Calculated properties

intermetallic Co2Cu3Al (#227); DFT-PBE; volume 12 Å³ per atom
NaInBr4 (sodium indium bromide) (#156); r²SCAN+D4; energy of formation -1.1 eV per atom
ordered W0.25Mo0.75S2 (#187); DFT (LDA) (remark: doubtful: the k-points may have missed a band edge, or a crossing of bands); calculated band gap 0.7 eV
B2 W0.5Mo0.5 (#221); MACE-MPA-0 (machine-learned potential) (remark: without LO-TO splitting); top optical phonon 192 cm⁻¹
Ti3Ir3GeSi2 (P-6); rSCAN; density of states within about 0.2 eV of the Fermi level 0.646 states/eV per atom
ReS2Se2Sn (#156), (0001) plane strained biaxially by -1%; PBE+D3(BJ); calculated band gap 0.0 eV
FeB-type MnB (Pnma), at 4.5 GPa; PET-OMat-S (machine-learned potential); volume 8 Å³ per atom [lab value: MnB (Pnma) at ambient pressure: volume 8.58 Å³/atom (diffraction)]
BaSnTi2O7 (Imma); DFT-PBEsol; hole mass (harmonic mean over directions) 0.624 m_e
intermetallic FePd3Cu3Al (#115); SCAN (remark: doubtful: it includes the strain energy of another functional's geometry); energy of formation -0.3 eV per atom
ZrAs (Fm-3m); SCAN; density of states within about 0.2 eV of the Fermi level 0.485 states/eV per atom; mean Fermi velocity 7.617 10⁵ m/s
H2MgO2, 2D slab; DFT-r2SCAN; ionization potential 4.8 eV
intermetallic CuAl4 (#166); EAM (force field); volume 16 Å³ per atom